CaLuAlO4 in Pnma, randomly mixed alloy | r2SCAN meta-GGA | volume per atom 11 Å^3/atom
Bi4MnS7 in C2/m | r2SCAN meta-GGA | volume per atom 25 Å^3/atom [observed: volume = 24.44 Å³/atom (293 K, diffraction)]
Sr2SnO4 (distrontium stannate) in Cmce | r2SCAN meta-GGA | volume per atom 15 Å^3/atom
CoN in F-43m | r2SCAN meta-GGA | volume per atom 10 Å^3/atom
ZnNiTe in R3m | r²SCAN+rVV10 | volume per atom 19 Å^3/atom
AlSbP (P content 74.5%) in F-43m, randomly mixed alloy | r²SCAN+rVV10 | volume per atom 22 Å^3/atom
Tl2CuCl2F2 in Cmce | r²SCAN+rVV10 | volume per atom 21 Å^3/atom
Si0.967Ta0.033C in F-43m, randomly mixed alloy | r2SCAN meta-GGA | volume per atom 10 Å^3/atom
PaSbSe4 in C2/m | r²SCAN+rVV10 | volume per atom 30 Å^3/atom
Sc8C3N in R-3m | r2SCAN meta-GGA | volume per atom 17 Å^3/atom
Gd0.625Y0.375AlO3 in Pnma, randomly mixed alloy | r2SCAN meta-GGA | volume per atom 10 Å^3/atom
In0.75Mn0.25N in P63mc, random alloy | r2SCAN meta-GGA | volume per atom 15 Å^3/atom